{"compound": "zinc dioxide", "space_group": "Pa3̄, No. 205", "system": "(1 1 0) slab, slab thickness = 8.6 Å", "method": "DFT-HSE06", "calculated Eg [eV]": 3.15, "experimental value": "ZnO2 (Pa-3): band gap = 4.6 eV (nanostructure, optical absorption)"}
{"compound": "CaAuZn2", "system": "(010) film, about 10 Å thick (on the ordered crystal's own axes)", "method": "DFT-HSE06", "calculated Eg [eV]": 0.00}
{"compound": "magnesium yttrium nickel silicide MgYNi₂Si₂", "space_group": "P3̄m1, No. 164", "system": "(112̄0) slab, slab thickness = 8.1 Å", "method": "DFT-HSE06", "calculated Eg [eV]": 0.00}
{"compound": "hafnium(IV) sulfide", "space_group": "R3̄m, No. 166", "system": "2D form, number of layers: 4", "method": "HSE06+D3", "calculated Eg [eV]": 1.95, "experimental value": "bulk HfS2 (P-3m1): band gap = 1.9 eV"}
{"compound": "LiZrPtGa", "space_group": "F-43m", "system": "(110) surface, 8.9 Å film", "method": "WC", "calculated Eg [eV]": 0.00}
{"compound": "LiMgInO3", "space_group": "Imm2", "method": "DFT-r2SCAN", "calculated Eg [eV]": 3.30}
{"compound": "mercury zinc selenide HgZnSe₂", "space_group": "Cm, No. 8", "system": "(0 1 0) slab, slab thickness = 10.3 Å", "method": "DFT-PBEsol", "calculated Eg [eV]": 0.88}
{"compound": "BaCoO3", "space_group": "Cmcm", "method": "HISS", "calculated Eg [eV]": 3.02}